We ran GGA-PBE on BaCuN (C2/c) and found that its V/N is 21.0 A^3/atom. In the lab, BaCuN (C2/c) shows a volume of 20.67 Å³/atom (diffraction). When AsCdClO2 (P1, #1) is calculated with HSE06+D3, the calculated VBM–CBM gap is 4.60 eV. When B6Ti2V (R-3m, #166) is calculated with r²SCAN, the bulk modulus is 271 GPa. When MoS2 (F-43m) is calculated with GGA-PBE, the formation energy per atom is -0.63 eV/atom. Experimentally, MoS2 (P63/mmc) has a formation enthalpy of -275.4 kJ/mol (298 K). When AlB2Be (R3m, #160) is calculated with r²SCAN, the V/N is 9.9 A^3/atom. We ran r²SCAN+rVV10 on Ca2LiP (P6_3/mmc, #194) and found that its ρ_calc is 1.89 g/cm3, its E_coh is 3.21 eV/atom and its D(EF) is 0.095 per eV per atom. We ran GGA-PBE on strontium nitride iodide (Sr2NI) (R-3m, #166) and found that its ρ_calc is 4.79 g/cm3 and its E_coh is 3.54 eV/atom. When PdSrTl2 (Cmcm, #63) is calculated with r²SCAN, the formation energy per atom is -0.49 eV/atom. When ClLi3S4Ta2 (R-3m, #166) is calculated with r²SCAN, the ρ_calc is 5.79 g/cm3, the decomposition energy (negative if stable) is 11 meV/atom and the E_coh is 4.94 eV/atom. We ran r²SCANh on LaLu3O6 (P6_3/m, #176) and found that its net magnetization is 0.00 μ_B/atom. We ran GGA-PBE on layered perovskite distrontium ruthenate and found that its formation energy per atom is -2.09 eV/atom. When B4LuTa4 (Immm, #71) is calculated with GGA-PBE, the V/N is 13.0 A^3/atom. When NiMn2Cr2Se6 (R-3) is calculated with r²SCAN, the net magnetization is 1.27 μ_B/atom. When γ-copper(I) bromide (compare: mixture) is calculated with BEEF-vdW (remark: relaxed again to a volume 11% larger than its try's), the E_f (BEEF-vdW) is -0.274 eV/atom, the formation energy uncertainty from the BEEF-vdW ensemble is 0.137 eV/atom, the ensemble error estimate for the energy with respect to the mixture of competing phases is 58 meV/atom and the fraction of the ensemble in which it is lower in energy than the mixture of competing phases is 23 %. When CuBr (F-43m) is measured, the formation enthalpy is -25.1 kcal/mol (sphalerite, 298 K). When copper(III) fluoride (CuF3) (P6/mmm, #191) is calculated with r²SCAN, the formation energy per atom is -1.62 eV/atom. When Cl3CsNb (Fd-3m, #227) is calculated with r²SCAN+rVV10 (remark: the magnetic order is undecided), the net magnetization is 0.00 μ_B/atom. We ran r²SCAN on AlRuO4 (P21/c) and found that its maximum on-site magnetic moment is 1.41 μB, its magnetisation μ0M is 0.00 T and its FM stabilisation energy against the most favourable competing order is -166 meV per magnetic atom. When LiPt2Si (I4/mmm, #139) (without spin polarization) is calculated with r²SCAN, the formation energy per atom is -0.77 eV/atom. We ran PBE0 on RbAl2F7 (P2/m) and found that its formation energy per atom is -3.58 eV/atom. When strontium hydroxyfluoride (Sr(OH)F) (Cm, #8) is calculated with r²SCAN+rVV10, the formation energy per atom is -2.82 eV/atom. We ran HSE on LuO8P2Rb2Tl (P-3m1, #164) and found that its calculated minimum direct energy gap is 5.42 eV. When CaFeN2 (I-42d, #122) is calculated with r²SCAN, the maximum on-site magnetic moment is 2.41 μB, the magnetisation μ0M is 0.00 T, the absolute spin polarisation at the Fermi level is 0.0 % and the FM stabilisation energy against the most favourable competing order is -397 meV per magnetic atom. When RhSbSe (P2_13, #198) is calculated with HSE, the calculated minimum direct energy gap is 1.54 eV. We ran PBEsol, harmonic on BaCu2S2 (Fmmm) and found that its PBEsol frequency of the lowest zone-center optical mode (imaginary given as negative) is 8 cm^-1, its highest Γ-point phonon frequency without LO-TO splitting (PBEsol) is 390 cm^-1, its minimum phonon wavenumber over wave vectors that double the unit cell (DFT-PBEsol, negative when imaginary) is -11 cm^-1, its most negative imaginary-mode wavenumber calculated with the PBEsol functional (0 if none) is -11 cm^-1 and its highest phonon frequency calculated with PBEsol is 415 cm^-1.